Computed values

Calculations on MgGd₂FeO₆ (C2/m, No. 12) (at 6 gigapascals) with PBEsol yield a magnetic moment of 1.6 μB per atom.
Calculations on Na₂AlH₅ (P4/mmm, No. 123) (+3.6% (110) biaxial strain) with HSE06 yield an electron effective mass of 0.44 m0.
Calculations on Ba₃La₆CoNi₂ (P3̄1m, No. 162) with MACE-MPA-0 (machine-learned potential) yield a modulus of rigidity (Hill average) of 3.84 GPa, a polycrystalline Young's modulus (Hill) of 10.74 GPa, an elastic constant C11 of 30.96 GPa, an elastic constant C12 of 16.29 GPa, an elastic constant C13 of 10.07 GPa and an elastic constant C33 of 28.12 GPa.
Calculations on Fe₃CoMn₂ (C2/m, No. 12) (+1.6% (001) biaxial strain) with PBEsol+DMFT yield a max. long-lived d moment (PM state) of 1.070 Bohr magnetons, a largest instantaneous d-shell magnetic moment of 2.331 Bohr magnetons and a quasiparticle mass enhancement of 2.144.
Calculations on AlGaO₃ (C2/c, No. 15) (under biaxial strain of +1.6% in the (001) plane, other dimensions fixed) with HSE06 yield a calculated E_gap of 4.6 eV. In the lab, AlGaO3 (alloy, R-3c) shows a band gap of 6.45 eV (film, XPS energy-loss onset).
With r2SCAN, we obtain for NiTa₂O₆ (Cmmm, No. 65) (remark: not the ground state) a formation energy of -2.7 eV/atom.
Calculations on YCuCoP2 (I-4m2) with PBEsol yield a DOS within ~0.2 eV of EF of 0.327 states/eV per atom.
Calculations on Sb₂Te₃ (R3̄c, No. 167) with LDA yield a calculated E_gap of 0.0 eV. In the lab, Sb2Te3 (phase not stated) shows a band gap of 0.3 eV (approximate value, p-type).
With PBEsol+DMFT, we obtain for VMoP2 (P63/mmc) (on the lattice of MnMoP2) a calculated E_gap of 0.0 eV.
With MS1, we obtain for SrMgAg2In2 (P-3m1) a formation energy of -0.4 eV/atom.
With r2SCAN0, we obtain for CsPbSb (P63mc) (remark: doubtful: the step to a band edge, which was taken from another method's bands, may not hold here) a calculated lowest direct band-gap energy E_dir of 1.230 eV.
With LAK, we obtain for Al₃GaNPAs₂ (Cm, No. 8) an atomic volume of 19 A^3/atom.